Computed values

We ran GGA-PBE on Zr substituting for La in CsCl-type LaZn in Pm-3m (1 in 16) and found that its lattice constant a is 3.735 Å, its average nearest-neighbor distance at the 8-coordinate dopant site is 3.005 Å and its relative change in volume per atom is -2.200 %. We ran r2SCAN meta-GGA on Zn-site In (site 6 of 6) in Zn₃S₂Se in P3m1, trigonal (1 in 18) and found that its lattice constant a is 3.886 Å, its unit-cell edge length c is 19.34 Å, its average nearest-neighbor distance at the 4-coordinate dopant site is 2.666 Å and its relative change in volume per atom is 2.359 %. We ran GGA-PBEsol on In₃PAs₂ in P3m1, trigonal and found that its lattice constant a is 4.254 Å, its unit-cell edge length c is 10.43 Å, its mass density is 5.337 g/cm^3, its average nearest-neighbor distance ⟨dNN⟩ is 2.589 Å and its shortest nearest-neighbor distance is 2.548 Å. We ran GGA-PBEsol on Sn substituting for Nb in NbMo2 in P-3m1 (under +2.4% of biaxial strain in the (0001) plane ({111} on the underlying cubic axes), 25% Sn) and found that its lattice constant a is 4.575 Å, its unit-cell edge length c is 2.729 Å, its average nearest-neighbor distance at the 8-coordinate dopant site is 2.830 Å and its relative change in volume per atom is 1.121 %. We ran DFT-LDA on rock-salt HfN in Fm-3m, cubic and found that its lattice constant a is 4.468 Å, its mass density is 14.34 g/cm^3, its average nearest-neighbor distance ⟨dNN⟩ is 2.234 Å and its average distance d_avg from Hf to the 6 nearest atoms is 2.234 Å. As measured, it has a = 4.525 Å and a density of 13.84 g/cm³ (fcc, theoretical density). When ZrTiPt₂Si₂ in Pmn2₁, orthorhombic is calculated with GGA-PBE, the lattice constant a is 3.873 Å, the b-axis length is 6.521 Å, the unit-cell edge length c is 7.505 Å, the mass density is 10.26 g/cm^3, the average nearest-neighbor distance ⟨dNN⟩ is 2.533 Å and the shortest nearest-neighbor distance is 2.438 Å. We ran GGA-PBEsol on Al-site Sn (site 1 of 3) in ordered Ga₀.₅Al₁.₅O₃ in R3, rhombohedral (1 in 12) and found that its lattice constant a is 4.900 Å, its unit-cell edge length c is 13.26 Å, its average nearest-neighbor distance at the 6-coordinate dopant site is 2.167 Å and its relative change in volume per atom is 3.876 %. When Na-site Mg in Na₂Ti₂Sb₂O in I4/mmm, tetragonal (1 in 10) is calculated with GGA-PBEsol, the lattice constant a is 4.098 Å, the unit-cell edge length c is 16.56 Å, the average nearest-neighbor distance at the 6-coordinate dopant site is 2.864 Å and the relative change in volume per atom is -0.562 %. We ran GGA-PBEsol on SnSi₅C₄Ge₂ in P3m1, trigonal and found that its lattice constant a is 3.336 Å and its unit-cell edge length c is 17.59 Å. We ran GGA-PBEsol on Cu2CdSnO4 in P312 and found that its lattice constant a is 5.750 Å and its unit-cell edge length c is 11.59 Å. When CrF₃ in R-3c, rhombohedral is calculated with r2SCAN meta-GGA, the lattice constant a is 4.895 Å and the unit-cell edge length c is 13.30 Å. In experiments on it, a = 4.98, c = 13.22 Å (trigonal). When Mo-site In in NbMoN₂ in P-3m1, trigonal (1 in 8) is calculated with GGA-PBEsol, the lattice constant a is 2.936 Å, the unit-cell edge length c is 11.05 Å, the average nearest-neighbor distance at the 6-coordinate dopant site is 2.318 Å and the relative change in volume per atom is 1.661 %. We ran PBE+D3(BJ) on TaMoS4 in P-6m2 and found that its lattice constant a is 3.228 Å and its unit-cell edge length c is 12.00 Å. When MnCo in P-6m2 is calculated with GGA-PBEsol, the lattice constant a is 2.435 Å, the unit-cell edge length c is 3.898 Å, the mass density is 9.450 g/cm^3, the average nearest-neighbor distance ⟨dNN⟩ is 2.403 Å and the shortest nearest-neighbor distance is 2.403 Å. We ran rVV10 on a nanosheet of GeYSbTe₄ and found that its lattice constant a is 4.303 Å and its thickness between the outermost atoms is 11.59 Å. We ran PBE+D3(BJ) on Mo-site Sb (site 1 of 4) in MoSSe in P3m1, trigonal (1 in 12) and found that its lattice constant a is 3.240 Å, its unit-cell edge length c is 24.81 Å, its average nearest-neighbor distance at the 6-coordinate dopant site is 2.705 Å and its relative change in volume per atom is 1.937 %. When Bi substituting for Se in PdSe2 in Pa-3 (1 in 16) is calculated with GGA-PBE, the lattice constant a is 6.302 Å, the average nearest-neighbor distance at the 4-coordinate dopant site is 2.738 Å and the relative change in volume per atom is 1.627 %. We ran GGA-PBE on In-site Si in YScInN₃ in Imm2, orthorhombic (under -1% of biaxial strain in the (100) plane, 1 in 5) and found that its lattice constant a is 3.311 Å, its b-axis length is 3.355 Å, its unit-cell edge length c is 14.03 Å, its average nearest-neighbor distance at the 6-coordinate dopant site is 2.107 Å and its relative change in volume per atom is -0.251 %. We ran r2SCAN meta-GGA on C-site B in HfZrCN in R3m, rhombohedral (1 in 7) and found that its lattice constant a is 3.269 Å, its unit-cell edge length c is 16.05 Å, its average nearest-neighbor distance at the 6-coordinate dopant site is 2.322 Å and its relative change in volume per atom is 0.844 %. When Cu₂FeGeS₄ in I-42m, tetragonal is calculated with GGA-PBEsol, the lattice constant a is 5.257 Å and the unit-cell edge length c is 10.41 Å. In experiments on it, a = 5.336, c = 10.522 Å (polycrystal). When Ag substituting for Hg in Cd3HgS4 in Amm2 (1 in 4) is calculated with r2SCAN meta-GGA, the lattice constant a is 4.135 Å, the b-axis length is 8.317 Å, the unit-cell edge length c is 11.82 Å, the average nearest-neighbor distance at the 4-coordinate dopant site is 2.513 Å and the relative change in volume per atom is -0.836 %. When rock-salt TaC in Fm-3m is calculated with GGA-PBE, the lattice constant a is 4.475 Å, the mass density is 14.30 g/cm^3, the average nearest-neighbor distance ⟨dNN⟩ is 2.237 Å and the shortest nearest-neighbor distance is 2.237 Å. As measured, it has a = 4.454 Å (cubic) and a density of 14.5 g/cm³ (cubic, 293 K). We ran GGA-PBE on KLaPdO3 in C2/m and found that its lattice constant a is 13.50 Å, its b-axis length is 4.002 Å, its unit-cell edge length c is 7.626 Å, its mass density is 5.557 g/cm^3, its average nearest-neighbor distance ⟨dNN⟩ is 2.216 Å and its conventional unit cell angle β is 105.4 deg. When CoRu in R-3m, rhombohedral is calculated with GGA-PBEsol, the lattice constant a is 2.581 Å, the unit-cell edge length c is 12.38 Å, the mass density is 11.16 g/cm^3, the average nearest-neighbor distance ⟨dNN⟩ is 2.545 Å and the shortest nearest-neighbor distance is 2.545 Å.